First-principles data

* InGa3P2As2 (Cm), (010) surface, 6.0 Å film: HSE06@PBE calculated Eg (direct) 1.275 eV
* Cd1 O3 Zn2(100) slab (Cmc21), 5.1 Å film: BLYP+D3(BJ) calculated Eg (direct) 1.689 eV
* rock-salt MgS (Fm-3m), (110) surface, 11.0 Å film: HSE06@PBE calculated Eg (direct) 2.805 eV
* brookite titanium(IV) oxide (Pbca): DFT-HSE06 calculated Eg (direct) 3.890 eV [observed: band gap 3.2 eV (brookite, approximate)]
* ordered Ga0.5Al0.5N (P3m1): HSE06@PBE calculated Eg (direct) 4.287 eV
* Pb1 S1 Sn1 Te1(11-20) slab (R3m), 4.4 Å film: DFT-r2SCAN calculated Eg (direct) 1.628 eV
* monoclinic indium digermanate(110) slab, 15.7 Å film: vdW-DF2 calculated Eg (direct) 1.595 eV [observed: bulk In2Ge2O7 (C2/m): band gap 4.43 eV]
* MgZnNF (P-6m2), (11-20) surface, 5.3 Å film: HSEsol calculated Eg (direct) 2.581 eV
* CdZn4S5 (I-4m2), (100) surface, 7.8 Å film: DFT-PBE calculated Eg (direct) 2.042 eV [observed: CdZn4S5 (alloy, F-43m): band gap 3.25 eV (film, 190 nm, optical absorption)]
* ordered W0.5Mo0.5Te2 (Pmma): revTPSS calculated Eg (direct) 0.822 eV
* In1 N6 Sc2 Y3, (010) thin film, about 7 Å thick ({110} on the underlying tetragonal axes): AM05 calculated Eg (direct) 0.673 eV
* ordered In0.5Ga0.5P0.5As0.5(11-20) slab (P3m1), 4.1 Å film: r²SCAN+D3(BJ) calculated Eg (direct) 2.196 eV